Calculations on CaCdNH (P63mc) with HSE06 yield a calculated smallest valence-to-conduction band gap at the same k-point of 2.301 eV. Measurements on unstrained SrCuO2 (Cmcm) find a highest zone-centre phonon of 580 cm⁻¹ (single crystal, polarized far-infrared reflectivity fit). With r2SCAN, we obtain for infinite-layer SrCuO2 (P4/mmm) (+2.25% uniaxial strain along [100]) (remark: without LO-TO splitting) an ω_max(Γ) of 539 1/cm. Calculations on Sc2InAlN4 (P4mm) with HSE06 yield a lattice parameter a of 3.162 angstrom, a lattice parameter c of 8.813 angstrom, a ρ_calc of 5.421 g/cm3 and a mean nearest-neighbor separation of 2.124 angstrom. With PBEsol, we obtain for Pb4As2ClBr (P2/m) a polycrystalline shear modulus in the Voigt-Reuss-Hill approximation of 20.14 GPa, a Young's modulus E in the Hill approximation of 52.19 GPa, a Poisson's ratio (Voigt–Reuss–Hill average) of 0.296, an isotropic aggregate V_P of 2.978 km/s, a S-wave velocity of the polycrystalline material of 1.604 km/s and a Debye temperature from elastic constants of 173.5 K. Calculations on ScCuSnS3 (P21/m) with PBEsol yield an average volume per atom of 19 Å³ per atom. Calculations on AgAl7 (Fmmm, No. 69) with EAM (force field) yield an average volume per atom of 17 Å³ per atom. With MACE-MPA-0 (machine-learned potential), we obtain for Ta3NbN4O4 (P1, No. 1) an average volume per atom of 11 Å³ per atom. With WC, we obtain for RePt3 (I4/mmm) a density of states N(E) averaged over approximately E_F ± 0.2 eV of 0.665 states/eV per atom and a Fermi velocity averaged over the Fermi surface of 5.141 10⁵ m/s. Calculations on Sr2CaTe3 (P-3m1, No. 164) with PBEsol yield a static refractive index n(0) averaged over directions of 2.541 and a refractive index difference n_e − n_o of 0.004. With MACE-MPA-0 (machine-learned potential), we obtain for GaAl2N3 (P3m1) (-2% uniaxial strain along [0001]) an E(ε) − E(0) of 5.248 meV/atom and an applied uniaxial stress (σ > 0 for tension) of -7.702 GPa. Calculations on Ti3InN (Pmmm, No. 47) (fixed Zr3InN cell) with mBEEF yield a calculated band gap of 0.0 eV. Calculations on Sr3InO (Pm-3m) with PET-OMAD-S (machine-learned potential) yield a B_0 of 43 GPa. With r2SCAN, we obtain for MgSc2HfN4 (P2/m, No. 10) (+3% uniaxial deformation along [100], cell otherwise fixed) (remark: without LO-TO splitting) an ω_max(Γ) of 664 1/cm. Calculations on LiCa4B3N6 (Im-3m, No. 229) with SevenNet-0 (machine-learned potential) (remark: without LO-TO splitting) yield an ω_max(Γ) of 1764 1/cm. Calculations on BaNi2Si (Pmmn, No. 59) with HSE12 (remark: without LO-TO splitting) yield an ω_max(Γ) of 369 1/cm. Calculations on Cd2Zn2STe3 (P3m1, No. 156) with r2SCAN yield an average volume per atom of 29 Å³ per atom. With r2SCAN, we obtain for CaAgRhH6 (F-43m, No. 216) (+0.75% [001] uniaxial strain) an E(ε) − E(0) of 0.123 meV/atom and an applied uniaxial stress (σ > 0 for tension) of 0.549 GPa. In experiments on unstrained Bi4O7 (P-1), the band gap is 1.89 eV (optical gap quoted from earlier work). With r2SCAN, we obtain for Bi4O7 (P-1, No. 2) ((001) in-plane biaxial strain of +1%) a calculated smallest valence-to-conduction band gap at the same k-point of 1.697 eV. With r2SCAN, we obtain for ScGaZnO4 (R3m, No. 160) (remark: without LO-TO splitting) an ω_max(Γ) of 665 1/cm. Calculations on Sn2GeSi5 (P-42m, No. 111) (+4.5% [110] uniaxial strain) with SCAN (remark: doubtful: the gap is so narrow that the bands may be crossed or inverted) yield a calculated band gap of 0.1 eV. With LDA, we obtain for Pb2SnSTe2 (P3m1, No. 156) ((0001) in-plane biaxial strain of -0.8%) an average volume per atom of 29 Å³ per atom. Calculations on Sc4HfTiIr6 (C2/m) with r2SCAN yield an average volume per atom of 16 Å³ per atom. Calculations on TiSi3C4 (P3m1, No. 156) with PET-OMAD-S (machine-learned potential) yield an average volume per atom of 11 Å³ per atom. Calculations on VRuCoSi3 (R3m) with HSE06 yield an average volume per atom of 14 Å³ per atom.